Simulation summary

Sr<sub>2</sub>TiO<sub>3</sub>F<sub>2</sub> in P4/nmm, tetragonal
functional: HSE06
lattice constant a: 3.773 angstrom
unit-cell parameter c: 15.78 angstrom
crystallographic density D<sub>x</sub>: 4.569 g/cm3
mean nearest-neighbor separation: 2.152 angstrom
smallest interatomic separation: 1.735 angstrom
experimental value: a = 3.804, c = 15.51 Å (X-ray and neutron powder diffraction)

Rb2PuO2Cl4 in C2/m, N substituting for O, 25% N
functional: HSE06
remark: doubtful
theoretical max. energy gap near E<sub>F</sub>: 2.218 eV

titanite-type CaGe<sub>2</sub>O<sub>5</sub> in C2/c, monoclinic, Co-for-Ge substitution (6-fold site), 1 in 8
functional: HSE06
theoretical HOMO-LUMO gap: 2.411 eV
total spin moment m<sub>s</sub> of the cell: 1 μ_B
largest single-site spin moment (m<sub>max</sub>): 0.765 μ_B

NbW<sub>4</sub>Mo<sub>2</sub> in Fmm2, orthorhombic, (100) facet, 7.9 Å film
functional: r²SCAN+SOC
electronic density of states near the Fermi level (within about 0.2 eV): 0.789 states/eV per atom

CaBiO<sub>2</sub>I in Cmcm, orthorhombic, (110) facet, 5.2 Å film
functional: r²SCAN+rVV10
E<sub>surf</sub>: 0.76 J/m^2

SnSi<sub>15</sub> in P3m1, trigonal, neutral Si vacancy defect (site 9 of 15), 64-atom cell
functional: HSE06
electronic density of states near the Fermi level (within about 0.4 eV): 0.065 states/eV per atom

Pt<sub>4</sub>ZnAl<sub>3</sub> in I4/mmm, tetragonal
functional: PET-MAD-S 1.6 (machine-learned potential)
Voigt–Reuss–Hill shear modulus: 59.72 GPa
VRH Young's modulus: 160.5 GPa
c<sub>11</sub>: 252.7 GPa
c<sub>12</sub>: 103.6 GPa
c<sub>13</sub>: 151.0 GPa
c<sub>33</sub>: 222.5 GPa

Fe2CoB2 in P4/mbm
functional: PBEsol
remark: without LO-TO splitting
top zone-centre optical mode: 712 cm-1